Simulation summary

In3SiCN3 (Pm) by PET-OMat-S (machine-learned potential) → cell volume per atom 14 A^3/atom
monoclinic zinc tungstate, ε_[001] = +2.4%, uniaxial by PBEsol → cell volume per atom 11 A^3/atom [measured: unstrained ZnWO4 (P2/c): volume = 11.07 Å³/atom (293 K, diffraction)]
TaMoVCrC2 (P4mm), ε_[110] = -1%, uniaxial by HSE06 → cell volume per atom 11 A^3/atom
AuPS2 (Pm), (100) biaxial strain, ε = +2% by vdW-DF2 → frequency of the lowest Γ-point optical mode (negative values denote imaginary frequencies) 55.92 cm^-1
Cd3SnSe4 (Pm-3m) by PBEsol → K0 68 GPa
Mg2CdZnS4 (Cm) by r2SCAN → density ρ 3.265 g/cm³, average nearest-neighbor distance 2.406 angstrom, a-axis lattice constant 14.73 angstrom, unit-cell parameter b 3.996 angstrom, c lattice constant 6.923 angstrom, conventional unit-cell parameter β 117.7 degrees
RbMg2BO3Br2 (R32) by PBEsol → E_form -2.3 eV/atom
Cd4SSe2Te (R3m) by SevenNet-l3i5 (machine-learned potential) → frequency of the lowest Γ-point optical mode (negative values denote imaginary frequencies) 20.28 cm^-1
AuNO2F6 (P2/m), P = 1 GPa by LDA → theoretical band gap 1.8 eV
Ba3Hf2PbO9 (P-3m1) by r²SCAN+rVV10 (remark: doubtful) → CBM effective mass 0.65 mₑ
Ga4N3As (Pmm2) by optB88-vdW → theoretical band gap 0.0 eV
NbRuIrCo (Pmmm), -1.6% biaxial strain in the (001) plane by HSE06 → cell volume per atom 13 A^3/atom
Hg2PbGeP4 (I-4) by OFR2 → cell volume per atom 24 A^3/atom
chalcopyrite silver indium sulfide, (001) biaxial strain, ε = -4.5% by LDA → cell volume per atom 23 A^3/atom [measured: unstrained AgInS2 (I-42d): volume = 24.16 Å³/atom (diffraction)]
In5PAs2Sb2 (Imm2) by PET-MAD-S 1.6 (machine-learned potential) → Voigt–Reuss–Hill shear modulus 23.31 GPa, Young's modulus E in the Hill approximation 60.72 GPa, Poisson's ratio from the Hill-averaged bulk and shear moduli 0.303, theoretical Vickers hardness (Hv, empirical model) 3.519 GPa, aggregate compressional wave velocity VP 3.876 km s⁻¹, aggregate shear-wave velocity VS 2.062 km s⁻¹
Co2GaGe2 (P-3m1) by PBEsol → (ρλ)_ab 13.78 10⁻¹⁶ Ω m², (ρλ)_c 27.26 10⁻¹⁶ Ω m², Poisson's ratio from the Hill-averaged bulk and shear moduli 0.315, aggregate compressional wave velocity VP 5.428 km s⁻¹, aggregate shear-wave velocity VS 2.821 km s⁻¹, Debye temperature from elastic constants 396.2 K